Q: What does r²SCAN give for the (11-20) facet of NaAgCdSe₂ (P3m1) (6.5 Å film)?
A: The electron affinity (EA) is 3.51 eV.

Task: estimate the r²SCAN+D4 result for the (010) facet of ordered K₀.₄Li₀.₆Br (C2/m) (4.2 Å film).
Answer: electron affinity (EA) 1.58 eV

Q: What does HSEsol give for the (110) surface of Ga4SiO8 (C2/m) (8.5 Å film)?
A: The electron affinity (EA) is 4.64 eV.

Q: What does MS0 give for the (10-11) facet of KTaO₃ (R-3) (13.6 Å film)?
A: The electron affinity (EA) is 1.15 eV.

Q: What does optB86b-vdW give for a (11-20)-cut slab of ZnAlPS (about 13 Å thick (on the ordered crystal's own axes), with Sb for the outermost P)?
A: The electron affinity (EA) is 4.05 eV.

Q: What does HISS give for the (001) facet of Gd₂Te₃ (Pnma) (11.6 Å film)?
A: The electron affinity (EA) is 4.20 eV.

Q: What does r²SCAN give for the (010) facet of In₂AlNP₂ (Imm2) (9.8 Å film)?
A: The electron affinity (EA) is 4.29 eV.

Q: What does r²SCAN+D3(BJ)-ATM give for the (110) facet of BeCd₂O₃ (Cmc2₁) (15.0 Å film)?
A: The electron affinity (EA) is 4.85 eV.

Task: estimate the rev-vdW-DF2 result for the (100) facet of CdZn₂S₃ (Imm2) (9.7 Å film).
Answer: electron affinity (EA) 4.19 eV

Q: What does HISS give for a (010)-cut slab of Cs₂HOCl (about 9 Å thick (on the ordered crystal's own axes))?
A: The electron affinity (EA) is 0.91 eV.

Task: estimate the HSE result for the (010) facet of Tl₅BiSe₄ (C2/m) (4.3 Å film).
Answer: electron affinity (EA) 2.56 eV

Q: What does SOGGA give for the (001) facet of Lu₂Te₃ (Fddd) (12.6 Å film)?
A: The electron affinity (EA) is 3.88 eV.

Task: estimate the HISS result for the (010) facet of KZrSe₂F (P2₁/m) (3.8 Å film).
Answer: electron affinity (EA) 3.54 eV

Q: What does LAK give for the (010) facet of AgInSe₂ (Pna2₁) (17.1 Å film)?
A: The electron affinity (EA) is 4.51 eV.

Q: What does HISS give for the (100) facet of ordered InP₀.₂₅As₀.₇₅ (Pmn2₁) (6.4 Å film)?
A: The electron affinity (EA) is 4.35 eV.

Task: estimate the r²SCAN result for substitutional Si on the C site (Si_C) in a sheet of CoC₄N₂H₄Cl₂ (1 in 8) (remark: doubtful: the run may have ended in a false, metastable or unconverged electronic or spin state).
Answer: electron affinity (EA) 4.23 eV

Q: What does HSE06@PBE give for the (001) facet of Y₂HfO₅ (Cmcm) (16.1 Å film)?
A: The electron affinity (EA) is 1.08 eV.

Q: What does HSE give for the (11-20) facet of KCuTe (P-6m2) (6.6 Å film)?
A: The electron affinity (EA) is 2.25 eV.

Q: What does HSE give for the (010) surface of Ga2AlBAs4 (Cm) (7.7 Å film)?
A: The electron affinity (EA) is 4.08 eV.

Task: estimate the HSE result for the (11-20) surface of CdHg3Se2Te2 (R3m) (11.2 Å film).
Answer: electron affinity (EA) 4.40 eV

Q: What does r²SCAN+rVV10 give for the (100) surface of Ba3GeO (Pnma) (7.5 Å film)?
A: The electron affinity (EA) is 1.70 eV.

Task: estimate the GGA-PBEsol result for the (010) facet of ordered LiBr₀.₅I₀.₅ (Cm) (6.5 Å film).
Answer: electron affinity (EA) 1.98 eV

Task: estimate the HISS result for the (010) facet of Pb₃CdSeTe₃ (Amm2) (8.8 Å film).
Answer: electron affinity (EA) 3.45 eV

Q: What does LDA give for the (11-20) facet of GeS (R3m) (5.6 Å film)?
A: The electron affinity (EA) is 4.18 eV.
Experimentally, GeS (Pnma) has an electron affinity of 4.11 eV (photoemission ionisation energy minus band gap).